DFT results

monoclinic Li4ZrS4 (C2/m, No. 12) by r2SCAN shifted to the HSE06 gap -> long-wavelength limit of the optical refractive index n∞ 2.28, high-frequency dielectric constant ε∞ 5.21, 589 nm refractive index 2.54, long-wavelength refractive-index anisotropy 0.120, Δn(589 nm) 0.349, energy at which direct absorption first reaches 1 per micrometre 2.15 eV
tetragonal Rb2MnBr4 (I4/mmm, No. 139) by r2SCAN+U+rVV10 shifted to the HSE06 gap -> long-wavelength limit of the optical refractive index n∞ 1.75, high-frequency dielectric constant ε∞ 3.05, 589 nm refractive index 1.78, long-wavelength refractive-index anisotropy 0.008, Δn(589 nm) 0.010, Abbe number 31
Sr2HgSbP (Cmc21) by r2SCAN shifted to the HSE06 gap + spin-orbit coupling -> long-wavelength limit of the optical refractive index n∞ 3.46, high-frequency dielectric constant ε∞ 11.9, 589 nm refractive index 3.86, long-wavelength refractive-index anisotropy 0.418, Δn(589 nm) 0.463, energy at which direct absorption first reaches 1 per micrometre 0.63 eV
monoclinic BaCu2F8 (C2, No. 5) by r2SCAN shifted to the HSE06 gap -> long-wavelength limit of the optical refractive index n∞ 1.73, high-frequency dielectric constant ε∞ 2.98, 589 nm refractive index 1.81, long-wavelength refractive-index anisotropy 0.120, Δn(589 nm) 0.164, Abbe number 9.4
orthorhombic PuIBrCl (Imm2, No. 44) by r2SCAN+rVV10 shifted to the HSE06 gap -> long-wavelength limit of the optical refractive index n∞ 1.88, high-frequency dielectric constant ε∞ 3.54, 589 nm refractive index 1.93, long-wavelength refractive-index anisotropy 0.143, Δn(589 nm) 0.170, Abbe number 23
orthorhombic LiMn3F7 (Cmcm, No. 63) by r2SCAN+U shifted to the HSE06 gap -> long-wavelength limit of the optical refractive index n∞ 1.51, high-frequency dielectric constant ε∞ 2.27, 589 nm refractive index 1.52, long-wavelength refractive-index anisotropy 0.008, Δn(589 nm) 0.008, Abbe number 72
monoclinic AmTa2O7 (C2/m, No. 12) by r2SCAN shifted to the HSE06 gap -> long-wavelength limit of the optical refractive index n∞ 2.33, high-frequency dielectric constant ε∞ 5.45, 589 nm refractive index 2.68, long-wavelength refractive-index anisotropy 0.303, Δn(589 nm) 0.534, energy at which direct absorption first reaches 1 per micrometre 1.99 eV
trigonal Sr3SeS2 (P-3m1, No. 164) by r2SCAN+rVV10 shifted to the HSE06 gap -> long-wavelength limit of the optical refractive index n∞ 2.11, high-frequency dielectric constant ε∞ 4.45, 589 nm refractive index 2.20, long-wavelength refractive-index anisotropy 0.001, Δn(589 nm) 0.001, Abbe number 17
strontiofluorite (SrF2) by r2SCAN shifted to the HSE06 gap -> long-wavelength limit of the optical refractive index n∞ 1.46, high-frequency dielectric constant ε∞ 2.13, 589 nm refractive index 1.47, Abbe number 110, energy at which direct absorption first reaches 1 per micrometre 9.12 eV, calculated energy difference ΔE (absorption onset minus band gap) 0.10 eV; vs experimental value: refractive index = 1.442 (C1, at 589 nm), electronic permittivity = 2.07 (on a single crystal)
tetragonal Cu6TaVS8 (P-4m2, No. 115) by r2SCAN shifted to the HSE06 gap -> long-wavelength limit of the optical refractive index n∞ 2.56, high-frequency dielectric constant ε∞ 6.56, 589 nm refractive index 2.82, long-wavelength refractive-index anisotropy 0.001, Δn(589 nm) 0.002, energy at which direct absorption first reaches 1 per micrometre 2.56 eV
orthorhombic FrNiVF6 (Imma, No. 74) by r2SCAN+U shifted to the HSE06 gap -> long-wavelength limit of the optical refractive index n∞ 1.55, high-frequency dielectric constant ε∞ 2.39, 589 nm refractive index 1.56, long-wavelength refractive-index anisotropy 0.030, Δn(589 nm) 0.031, Abbe number 67
tetragonal perovskite TiSnO3 (P4mm, No. 99) by r2SCAN shifted to the HSE06 gap -> long-wavelength limit of the optical refractive index n∞ 2.37, high-frequency dielectric constant ε∞ 5.64, 589 nm refractive index 2.49, long-wavelength refractive-index anisotropy 0.095, Δn(589 nm) 0.099, energy at which direct absorption first reaches 1 per micrometre 3.36 eV
MgV5O10 (P1) by r2SCAN+U shifted to the HSE06 gap -> long-wavelength limit of the optical refractive index n∞ 2.52, high-frequency dielectric constant ε∞ 6.35, 589 nm refractive index 3.01, long-wavelength refractive-index anisotropy 0.564, Δn(589 nm) 1.679, energy at which direct absorption first reaches 1 per micrometre 1.88 eV
triclinic HgAuF5 (P-1, No. 2) by r2SCAN+rVV10 shifted to the HSE06 gap -> long-wavelength limit of the optical refractive index n∞ 1.84, high-frequency dielectric constant ε∞ 3.40, 589 nm refractive index 1.88, long-wavelength refractive-index anisotropy 0.303, Δn(589 nm) 0.332, Abbe number 29
triclinic MoF4 (P1, No. 1) by r2SCAN+U+rVV10 shifted to the HSE06 gap -> long-wavelength limit of the optical refractive index n∞ 1.74, high-frequency dielectric constant ε∞ 3.02, 589 nm refractive index 1.77, long-wavelength refractive-index anisotropy 0.059, Δn(589 nm) 0.068, Abbe number 31
monoclinic CsRb2Pb2F7 (C2/m, No. 12) by r2SCAN shifted to the HSE06 gap -> long-wavelength limit of the optical refractive index n∞ 1.61, high-frequency dielectric constant ε∞ 2.60, 589 nm refractive index 1.64, long-wavelength refractive-index anisotropy 0.007, Δn(589 nm) 0.006, Abbe number 30
monoclinic Cs3Ac2NpSe6 (C2/m, No. 12) by r2SCAN+rVV10 shifted to the HSE06 gap -> long-wavelength limit of the optical refractive index n∞ 2.17, high-frequency dielectric constant ε∞ 4.70, 589 nm refractive index 2.30, long-wavelength refractive-index anisotropy 0.110, Δn(589 nm) 0.186, energy at which direct absorption first reaches 1 per micrometre 2.44 eV
cubic Pr3Au3Bi4 (I-43d, No. 220) by r2SCAN+rVV10 shifted to the HSE06 gap (remark: 4f levels left out) -> long-wavelength limit of the optical refractive index n∞ 5.22, high-frequency dielectric constant ε∞ 27.3, 589 nm refractive index 4.73, energy at which direct absorption first reaches 1 per micrometre 1.07 eV, calculated energy difference ΔE (absorption onset minus band gap) 0.33 eV, energy at which direct absorption first reaches 10 per micrometre 1.17 eV
monoclinic NH4LiPO3F (P2_1/c, No. 14) by r2SCAN+rVV10 shifted to the HSE06 gap -> long-wavelength limit of the optical refractive index n∞ 1.52, high-frequency dielectric constant ε∞ 2.32, 589 nm refractive index 1.53, long-wavelength refractive-index anisotropy 0.028, Δn(589 nm) 0.029, Abbe number 88
C8H17Cl4N3O4Sn (Ima2) by r2SCAN+rVV10 shifted to the HSE06 gap -> long-wavelength limit of the optical refractive index n∞ 1.64, high-frequency dielectric constant ε∞ 2.68, 589 nm refractive index 1.65, long-wavelength refractive-index anisotropy 0.006, Δn(589 nm) 0.006, Abbe number 50
monoclinic CsAgOsCl6 (C2, No. 5) by r2SCAN+rVV10 shifted to the HSE06 gap -> long-wavelength limit of the optical refractive index n∞ 1.89, high-frequency dielectric constant ε∞ 3.59, 589 nm refractive index 2.14, long-wavelength refractive-index anisotropy 0.132, Δn(589 nm) 0.610, energy at which direct absorption first reaches 1 per micrometre 1.59 eV
monoclinic Li2DyErS4 (P2/m, No. 10) by r2SCAN shifted to the HSE06 gap -> long-wavelength limit of the optical refractive index n∞ 2.33, high-frequency dielectric constant ε∞ 5.41, 589 nm refractive index 2.44, long-wavelength refractive-index anisotropy 0.097, Δn(589 nm) 0.119, Abbe number 15
rhombohedral AcMgGeCl (R-3m, No. 166) by r2SCAN+rVV10 shifted to the HSE06 gap -> long-wavelength limit of the optical refractive index n∞ 3.11, high-frequency dielectric constant ε∞ 9.66, 589 nm refractive index 4.42, long-wavelength refractive-index anisotropy 0.190, Δn(589 nm) 0.054, energy at which direct absorption first reaches 1 per micrometre 1.66 eV
cubic Sr2MnAmO6 (Fm-3m, No. 225) by r2SCAN+U shifted to the HSE06 gap -> long-wavelength limit of the optical refractive index n∞ 2.35, high-frequency dielectric constant ε∞ 5.51, 589 nm refractive index 2.56, energy at which direct absorption first reaches 1 per micrometre 2.85 eV, calculated energy difference ΔE (absorption onset minus band gap) 0.67 eV, energy at which direct absorption first reaches 10 per micrometre 2.92 eV
orthorhombic KPbRhO4 (Imma, No. 74) by r2SCAN shifted to the HSE06 gap -> long-wavelength limit of the optical refractive index n∞ 2.88, high-frequency dielectric constant ε∞ 8.29, 589 nm refractive index 3.61, long-wavelength refractive-index anisotropy 0.442, Δn(589 nm) 0.714, energy at which direct absorption first reaches 1 per micrometre 1.62 eV
V4MoSe10 (R3m) by r2SCAN+rVV10 shifted to the HSE06 gap -> long-wavelength limit of the optical refractive index n∞ 3.95, high-frequency dielectric constant ε∞ 15.6, 589 nm refractive index 3.85, long-wavelength refractive-index anisotropy 0.862, Δn(589 nm) 0.926, energy at which direct absorption first reaches 1 per micrometre 0.73 eV
orthorhombic CoC4N2H4Cl2 (Cmmm, No. 65) by r2SCAN+rVV10 shifted to the HSE06 gap -> long-wavelength limit of the optical refractive index n∞ 1.89, high-frequency dielectric constant ε∞ 3.58, 589 nm refractive index 1.96, long-wavelength refractive-index anisotropy 0.243, Δn(589 nm) 0.290, Abbe number 15
PuTeCl (P21/m) by r2SCAN+rVV10 shifted to the HSE06 gap -> long-wavelength limit of the optical refractive index n∞ 2.49, high-frequency dielectric constant ε∞ 6.19, 589 nm refractive index 3.00, long-wavelength refractive-index anisotropy 0.391, Δn(589 nm) 0.880, energy at which direct absorption first reaches 1 per micrometre 1.98 eV
monoclinic Na3NdBi2S6 (C2/m, No. 12) by r2SCAN shifted to the HSE06 gap -> long-wavelength limit of the optical refractive index n∞ 2.64, high-frequency dielectric constant ε∞ 6.96, 589 nm refractive index 2.87, long-wavelength refractive-index anisotropy 0.194, Δn(589 nm) 0.265, Abbe number 8.8
defect chalcopyrite CdGa2Te4 (I-4) by r2SCAN+rVV10 shifted to the HSE06 gap -> long-wavelength limit of the optical refractive index n∞ 2.93, high-frequency dielectric constant ε∞ 8.58, 589 nm refractive index 3.47, long-wavelength refractive-index anisotropy 0.003, Δn(589 nm) 0.014, energy at which direct absorption first reaches 1 per micrometre 2.07 eV; vs experimental value: refractive index = 3 (spectroscopic ellipsometry)
tetragonal RaFeBr4 (I4_122, No. 98) by r2SCAN+U+rVV10 shifted to the HSE06 gap -> long-wavelength limit of the optical refractive index n∞ 1.74, high-frequency dielectric constant ε∞ 3.02, 589 nm refractive index 1.77, long-wavelength refractive-index anisotropy 0.040, Δn(589 nm) 0.046, Abbe number 29
triclinic CuFeCl5 (P-1, No. 2) by r2SCAN+U+rVV10 shifted to the HSE06 gap -> long-wavelength limit of the optical refractive index n∞ 2.03, high-frequency dielectric constant ε∞ 4.13, 589 nm refractive index 2.21, long-wavelength refractive-index anisotropy 0.313, Δn(589 nm) 0.513, energy at which direct absorption first reaches 1 per micrometre 2.56 eV